Within PBEsol, NaAg3ZrSe2S2 (space group Cmm2) is found to have a mean electron effective mass of 0.28 electron masses.
Within r2SCAN, Ag3Hf (space group No. 129) is found to have a lattice constant a of 3.219 Å, a lattice constant c of 14.30 Å, a density of 11.25 g/cm³, a mean distance to the nearest neighbour of 2.869 Å and a shortest distance between two atoms of 2.825 Å.
GeCu2O4 (space group No. 70) was studied in SCAN+rVV10 (remark: not the ground state), where its largest spin moment on one atom equals 0.693 μB. In experiments on GeCu2O4 (I41/amd), the ordered moment is 0.89 μB (for Cu, 2 K, neutron powder diffraction).
a germanium(IV) sulfide(010) slab (space group No. 43) (15.0-Å-thick slab) was studied in r2SCAN, where its ionization potential equals 6.48 eV.
Sb_V in 1T-vanadium disulfide (1-in-9 replacement) was studied in r2SCAN, where its density of states within about 0.4 eV of the Fermi level equals 0.378 states/eV per atom, its spin polarisation near the Fermi level equals 74.98 %, its net spin moment of the cell equals 8.887 μB and its largest spin moment on one atom equals 1.328 μB.
Within PBEsol, an Al5Ir4Nb(110) slab (space group No. 123) (8.4-Å-thick slab) is found to have a density of states within about 0.2 eV of the Fermi level of 0.438 states/eV per atom.
Ru_Rh in RhTe6I3 (space group No. 167) (1-in-4 replacement) was studied in HSE06, where its calculated widest gap near the Fermi level equals 1.328 eV and its calculated gap between filled and empty levels equals 0.000 eV.
Within SOGGA, NiPdLaGe2 (space group No. 129) is found to have a formation energy of -0.87 eV per atom.
Within r2SCAN, an AgLuTe2(100) slab (space group No. 113) (3.4-Å-thick slab) is found to have an ionization potential of 5.29 eV.
Within r2SCAN, neutral Vac_Ag in Ag2PdCa3 (space group No. 123) (supercell size: 24 atoms, reference: pure elements) is found to have a formation energy of 0.70 eV.
Within r2SCAN, a neutral H interstitial in SnClBr (space group Pnma) (24-atom cell) is found to have a calculated widest gap near the Fermi level of 2.765 eV and a calculated gap between filled and empty levels of 0.000 eV.
a NiY2BaO5(100) slab (space group No. 71) (7.5-Å-thick slab) was studied in HSE06 (remark: not the ground state), where its electron affinity equals 1.40 eV.
Ta3V3Si2 (space group R32) was studied in PET-OMat-S (machine-learned potential), where its volume equals 15.0 Å³ per atom.
A neutral H interstitial in RbMgIrCl6 (space group P312) (27-atom cell) was studied in r2SCAN (remark: doubtful: the result may have an error that comes from the set-up or the analysis), where its largest spin moment on one atom equals 0.323 μB.
Within HSE06, a Ta3Sc2C4(001) slab (space group No. 12) (13.7-Å-thick slab) is found to have a calculated band gap of 0.00 eV.
Within LAK, a neutral Zr-on-Mo antisite in C15 ZrMo2 (space group Fd-3m) (24-atom cell, Zr-rich) (remark: doubtful) is found to have a formation energy of 0.65 eV.